compound & symmetry & functional & result & experiment \\
\hline
NbV$_{2}$Ga & P4/mmm & r²SCAN & density of states at the Fermi energy 0.52 per eV per atom & - \\
CoRh$_{4}$Pt$_{5}$ & Pmmm & r²SCAN & G 101 GPa; tensile modulus 268 GPa; Poisson ratio 0.32; mass density 16.7 g/cm^3; bulk modulus −V(∂P/∂V) 252 GPa; universal anisotropy index A^U 0.60 & - \\
RbHgPuS$_{3}$ & Cmcm & r2SCAN+rVV10 & calculated lowest direct bandgap 0.76 eV; calculated band gap including spin-orbit coupling 0.62 eV & - \\
Er2ZnS4 & Pnma & r2SCAN shifted to the HSE06 gap & index of refraction along a at a wavelength of 589 nm 2.43; index of refraction along b at a wavelength of 589 nm 2.44; refractive index for 589 nm light polarised parallel to the c-axis 2.43 & - \\
Cu$_{2}$Mn$_{3}$Sn(PO$_{4}$)$_{6}$ & P1 & HSE & calculated lowest direct bandgap 2.22 eV; calculated band gap including spin-orbit coupling 1.77 eV & - \\
CsAgSb$_{2}$Cl$_{8}$ & P$\bar{1}$ & r2SCAN+rVV10 & Sb 5p orbital occupancy per atom 2.1; Cl 3p orbital occupancy per atom 5.5; barycentre of the filled part of the Cl 3p band referenced to the valence band edge E$_{v}$ -2.59 eV & - \\
BaZrWO6 & P-31c & r²SCAN & electron band mass 3.40 mₑ & - \\
TaMoCo$_{4}$ & F$\bar{4}$3m & r²SCAN & EFG V$_{zz}$ (Ta) 0.00 ×10²¹ V/m²; EFG V$_{zz}$ (Mo) 0.00 ×10²¹ V/m²; EFG V$_{zz}$ (Co) -4.19 ×10²¹ V/m²; EFG asymmetry parameter η at the Co site 0.00; magnitude of C$_{Q}$(Co) 42.6 MHz; highest nuclear quadrupole resonance frequency of cobalt 9.13 MHz & - \\
CuIn$_{2}$F$_{8}$ & C2/m & r²SCAN & electron band mass 6.60 mₑ & - \\
Pd$_{4}$Pt$_{5}$Ga$_{4}$ & I4/m & r²SCAN & volume-normalized absorption cross section of a small nanosphere in water (400–700 nm) 18 μm²/μm³; volume-normalized absorption cross section of a small nanosphere in water (700–1350 nm) 4.4 μm²/μm³ & - \\
Ba$_{2}$UNpO$_{6}$ & C2/m & r2SCAN+U & calculated lowest direct bandgap 1.32 eV; calculated band gap including spin-orbit coupling 1.11 eV & - \\
SrIrGe3 & I4mm & r²SCAN & plasma frequency 4.07 eV; root-mean-square Fermi velocity 6.33 ×10⁵ m/s; ρ·λ 19.7 ×10⁻¹⁶ Ω m²; lowest Drude plasma frequency 3.70 eV; plasma frequency along the direction where it is highest 4.73 eV; ρλ along the most favorable axis 14.2 ×10⁻¹⁶ Ω m² & - \\
TaAu$_{3}$Zn$_{2}$ & P4/mmm & r²SCAN & d$_{NN}$(Au–Zn) 2.75 Å; d$_{NN}$(Ta–Au) 2.87 Å & - \\
Sc$_{4}$CoNi$_{2}$Zn & R$\bar{3}$m & r²SCAN & G 53.5 GPa; tensile modulus 136 GPa; Poisson ratio 0.27; mass density 5.35 g/cm^3; bulk modulus −V(∂P/∂V) 99.2 GPa; universal anisotropy index A^U 0.03 & - \\
Zr$_{5}$CuAl$_{2}$ & Pbam & r²SCAN & dip position in the reflection spectrum 410 nm; dip reflectivity R$_{dip}$ 49 % & - \\
Pd$_{2}$AsSe & P2$_{1}$/c & r²SCAN & EFG V$_{zz}$ (As) 7.26 ×10²¹ V/m²; EFG asymmetry parameter η at the As site 0.50; magnitude of C$_{Q}$(As) 54.6 MHz; highest nuclear quadrupole resonance frequency of arsenic 28.4 MHz; EFG V$_{zz}$ (Se) 4.24 ×10²¹ V/m²; EFG asymmetry parameter η at the Se site 0.80 & - \\
trigonal silver fulminate (AgCNO) & R$\bar{3}$ & r²SCAN & Bader partial charge averaged over Ag sites 0.59 e; Bader partial charge averaged over C sites 0.62 e; Bader partial charge averaged over O sites -0.53 e; Bader partial charge averaged over N sites -0.68 e & - \\
TlH$_{3}$F$_{4}$ & R$\bar{3}$c & r2SCAN shifted to the HSE06 gap+SOC & long-wavelength refractive index 1.54; ε$_{∞}$ 2.38; refractive index at 589 nm 1.56; birefringence Δn at long wavelengths 0.019; refractive-index anisotropy at 589 nm 0.017; constringence 40 & - \\
Sc$_{3}$Se & Cmcm & r²SCAN & EFG V$_{zz}$ (Se) -6.06 ×10²¹ V/m²; EFG asymmetry parameter η at the Se site 0.20 & - \\
TiAs$_{2}$O$_{7}$ (titanium pyroarsenate) & P2$_{1}$/c & r²SCAN & Ti 3d orbital occupancy per atom 1.9; barycentre of the filled part of the Ti 3d band referenced to the valence band edge E$_{v}$ -3.15 eV; As 4s orbital occupancy per atom 0.5; barycentre of the filled part of the As 4s band referenced to the valence band edge E$_{v}$ -8.53 eV; As 4p orbital occupancy per atom 1.1; barycentre of the filled part of the As 4p band referenced to the valence band edge E$_{v}$ -4.64 eV & - \\
C$_{14}$H$_{8}$Li$_{2}$O$_{4}$ (dilithium biphenyldicarboxylate) & P2$_{1}$/c & r2SCAN+rVV10 shifted to the HSE06 gap & photon energy at which the direct absorption coefficient reaches 1 μm⁻¹ 3.70 eV; calculated offset of the absorption onset above the band gap 0.13 eV; photon energy at which the direct absorption coefficient reaches 10 μm⁻¹ 3.71 eV; direct contribution to the absorption coefficient at 589 nm 0.00 per μm; ideal PCE at 0.5 μm absorber thickness (direct transitions only) 0.5 % & - \\
BaCu$_{2}$Se$_{2}$ & I4/mmm & HSE & calculated band gap 1.22 eV & BaCu2Se2 (Pnma): optical gap = 1.8 eV (roughly, at room temperature, by optical transmission and diffuse reflectance, on a polycrystal) \\
Rb$_{3}$Na$_{3}$CrBr$_{8}$ & C2/m & HSE & calculated band gap 2.98 eV & - \\
CaBiGaO$_{4}$ & Cmcm & r²SCAN & volume per atom 14.7 Å3/atom & - \\